Computed values

compound, space group, case, functional, result, expt.
TlBi(PO4)2, I-4m2, -, r2SCAN, average volume per atom 13 Å³/atom, -
PtGe2, Pnnm, -, r²SCAN+rVV10, average volume per atom 18 Å³/atom, volume = 17.39 Å³/atom (diffraction)
PuMgNi, Cmcm, species: O2, r2SCAN, energy liberated on incorporation of O2 11.72 eV per molecule; first-step O2 uptake by mass 4.9 %, -
NaGdO2, "I4_1/amd, no. 141", native O interstitial, r2SCAN, binding energy of an extra oxygen atom to the host lattice -0.56 eV; change in cell volume induced by one extra oxygen atom 8.7 Å³; change in total magnetization of the cell upon insertion of one O atom 0.00 Bohr magnetons, -
SrNpN2, "R-3m, no. 166", -, r2SCAN, density 8.85 g/cc; formation energy ΔEcp relative to the most competing phases -49 meV/atom; cohesive energy Ec 5.32 eV atom⁻¹; total density of states (TDOS) at EF 0.33 per eV per atom, -
La3Mg3Ni2Zn, "P-62m, no. 189", -, r2SCAN, average volume per atom 23 Å³/atom, -
TiS2Cl2, "C2/m, no. 12", -, HSE06+D3, net spin moment 0.0 μB/atom, -
"WSe2, doped with 10^20 cm⁻³ Ta, grown at 900 °C with anion share 0.75", -, -, VASP (PBEsol), log₁₀ of the valence-band hole concentration in cm⁻³ 20.00; log₁₀ solid solubility (cm⁻³) 21.00; μ − μ_sat -0.549 eV, -